Calculated properties

TlAl₃TeO₈ in #166 / r2SCAN+rVV10 / bulk modulus 63 GPa
full-Heusler Ni₂ZrGa / r2SCAN meta-GGA / modulus of rigidity 27 GPa / Young modulus 77 GPa
Sc3W15Au2 in P4/mmm / DFT (PBE) / mean atomic volume 17.0 A^3/atom
BiSe2 in C2/m / a Pourbaix diagram (r2SCAN+rVV10, with tabulated energies of ions and oxides) / highest atomic fraction in aqueous or gaseous species (excluding O and H atoms) at pH 7 over the potential range −0.7 to 0.7 V 67 % / volume of oxygen-bearing solid products relative to the original volume at the maximum Pourbaix decomposition energy (pH 7, −0.7 to 0.7 V) 0.0 / largest thermodynamic driving force for aqueous decomposition at pH 7 over the −0.7 to 0.7 V potential window 0.98 eV per atom
anhydrite (CaSO₄) in #63 / r2SCAN meta-GGA / computed bandgap 6.92 eV
LiTi₂B₆ in #191 / DFT (PBE) / ρ 3.62 g cm⁻³ / energy above the convex hull of competing phases 89 meV per atom / cohesion energy 6.21 eV per atom / N(E_F) 0.17 per eV per atom
Ti₃Sn in #223 / r2SCAN meta-GGA / magnetization M 0.89 μ_B/atom
CsRu(PO₄)₂ in #147 / r2SCANh / formation energy per atom -2.02 eV per atom